DFT (PBEsol) gives the Pb2SSe(110) surface (space group P4/mmm) (6.0 Å thick film) an ionization potential of 4.39 eV. DFT (PBEsol) gives substitutional C on the N site (next to 1 Hf, 1 Nb and 4 Zr) in Hf2Zr3NbN6 (space group P2/m) (on 1 of 12 sublattice sites) a unit-cell edge length a of 5.539 Å, a b lattice parameter of 3.197 Å, a unit-cell parameter c of 7.797 Å, a doped-site bond distance d_avg, averaged over the 6 nearest neighbours of 2.239 Å and a relative change in volume per atom of 0.640 %. rev-vdW-DF2 predicts that a sheet of HfTiSe2Te2 (space group Pm) (layer count 1) has a ΔEf of -0.92 eV atom⁻¹. PW91 predicts that the Cu2HgZn(110) surface (space group Pmmm) (8.6 Å thick film) (remark: doubtful: it includes the strain energy of another functional's geometry) has a surface formation energy of 0.77 J m-2. PET-OMAD-S (machine-learned potential) gives Sr3Zn6AsP2Sb3 (space group P31m) a shear modulus (VRH average) of 21.72 GPa, an E_VRH of 57.48 GPa, a highest Γ-point phonon frequency of the simulation cell of 251.9 cm-1, an E_mix (ref. SrZn2AsSb and SrZn2PSb, both P3m1) of -0.398 meV atom⁻¹, a polycrystalline Poisson's ratio ν (Hill average) of 0.323 and an aggregate compressional wave velocity VP of 3.892 km/s. PW91 gives a (100) film of Na3Sn (about 10 Å thick) a calculated energy band gap of 0.00 eV. DFT (PBEsol) gives the neutral Al vacancy (next to 6 Al, 4 Cu and 1 Ni) in CoNiCu2Al6 (space group P3m1) (pure-element reservoirs, 30-atom supercell) a formation energy E_f of 2.42 eV. AM05 predicts that substitutional In on the Cd site in MgCdZn2O4 (space group Pmm2) (-3% biaxial strain in the (100) plane ({100} in the parent tetragonal cell), 1/4 doping) has a calculated maximum gap around the Fermi energy of 0.747 eV and a calculated electronic gap between occupied and empty levels of 0.000 eV. DFT (PBEsol) gives a neutral Al vacancy (next to 1 As and 3 P) in Al2PAs (space group P3m1) (36-atom cell) a mean outward NN displacement Δr around the defect of -0.118 Å and a largest displacement of a host atom of 0.357 Å. r2SCAN meta-GGA predicts that substitutional Zr on the W site (site 1 of 4) in W2MoN3 (space group P3m1) (with 6.25% zirconium) has a density of states within about 0.4 eV of the Fermi energy of 0.612 states/eV per atom. r2SCAN meta-GGA predicts that GeBi2Te4 (space group R-3m) (remark: doubtful: it includes the strain energy of another functional's geometry) has a ΔEf of -0.18 eV atom⁻¹. When it is measured, the formation enthalpy is -149.8 kJ/mol (powder, 298 K, EMF of concentration cells). EAM (force field) gives FeNi2 (space group I4/mmm) a shear modulus (VRH average) of 64.84 GPa, an E_VRH of 170.5 GPa, a second-order elastic constant C11 of 273.8 GPa, a second-order elastic constant C12 of 51.75 GPa, a second-order elastic constant C13 of 136.8 GPa and a second-order elastic constant C33 of 181.2 GPa. PBE+D3(BJ) gives a sheet of In2SeS (space group R3m) (2 layers) a calculated energy band gap of 1.20 eV. DFT (PBE) gives the zinc blende ZnO(110) surface (4.9 Å thick film) an electron affinity χ of 4.34 eV. When ZnO (wurtzite, P63mc) is measured, the electron affinity is 4.57 eV (298 K). r2SCAN meta-GGA gives B2 RuAl (space group Pm-3m) a density of states within about 0.2 eV of the Fermi energy of 0.760 states/eV per atom and an avg. Fermi velocity vF of 5.824 10⁵ m/s. AM05 predicts that neutral antisite Ti on the Hf sublattice in HfTi2N3 (space group P-3m1) (24-atom simulation cell) has a density of states within about 0.4 eV of the Fermi energy of 0.394 states/eV per atom. HSE06@PBE predicts that the HfZrO4(001) surface (space group P2_1/c) (8.1 Å thick film) has a calculated direct band gap of 5.064 eV. DFT (PBE) predicts that neutral antisite As on the Mn sublattice in NaMnAs (space group P4/nmm) (24-atom simulation cell) has a total spin magnetic moment of the cell of 4 Bohr magnetons and a largest local magnetic moment (spin contribution) of 3.484 Bohr magnetons. PBE+D3(BJ) gives In3GaN2As2 (space group Cmm2) a density of states within about 0.4 eV of the Fermi energy of 0.173 states/eV per atom. RPBE gives a P substitutional in a sheet of C (on 1 of 32 sublattice sites) a total spin magnetic moment of the cell of 1 Bohr magnetons and a largest local magnetic moment (spin contribution) of 0.179 Bohr magnetons. PBEsol+D3(BJ) gives a neutral Sn vacancy in ZnSnP2 (space group P-4m2) (32-atom cell) (remark: doubtful: the moment doesn't fit the electron count, so bands are partly filled on this k-mesh) a total spin magnetic moment of the cell of 0.601 Bohr magnetons and a largest local magnetic moment (spin contribution) of 0.105 Bohr magnetons. DFT (PBEsol) gives the LaNi2Ge2(100) surface (space group I4/mmm) (6.2 Å thick film) an electron work function of 3.87 eV. PBE+D3(BJ) predicts that the (001) surface of rock-salt LiCl (space group Fm-3m) (5.1 Å film) has an ionization potential of 7.09 eV. DFT (PBEsol) gives a neutral B interstitial in alpha-B (space group R-3m) (48-atom cell, from the pure elements) a formation energy E_f of 4.36 eV. MEAM (force field) predicts that the Ni3Al4(110) surface (space group C2/m) (3.6 Å thick film) has a surface formation energy of 1.33 J m-2. DFT (PBEsol) gives GdYN2 (space group P4/mmm) a mean atomic volume of 14.6 Å³ per atom. DFT (PBE) gives the L11 PtAg(10-10) surface (space group R-3m) (4.1 Å thick film) a surface formation energy of 1.36 J m-2. PET-OMAD-S (machine-learned potential) predicts that the anticotunnite Na2S(010) surface (4.3 Å thick film) has a surface formation energy of 0.35 J m-2. DFT (PBEsol) gives the C54 TiGe2(001) surface (11.0 Å thick film) a density of states within about 0.2 eV of the Fermi energy of 0.755 states/eV per atom. RPBE gives substitutional Mo on the In site in rh-In2O3 (on 1 of 12 sublattice sites) (remark: doubtful: the moment doesn't fit the electron count, so bands are partly filled on this k-mesh) a total spin magnetic moment of the cell of 2.555 Bohr magnetons and a largest local magnetic moment (spin contribution) of 1.993 Bohr magnetons. HSE03 predicts that ScAlN2 (space group P4/mmm) (remark: doubtful: it includes the strain energy of another functional's geometry) has an E_mix (ref. ScN and AlN, both Fm-3m) of 209.5 meV atom⁻¹. DFT (PBEsol) predicts that the neutral W vacancy in HfWO5 (space group Pmma) (28-atom simulation cell) has a total spin magnetic moment of the cell of 6 Bohr magnetons and a largest local magnetic moment (spin contribution) of 1.095 Bohr magnetons.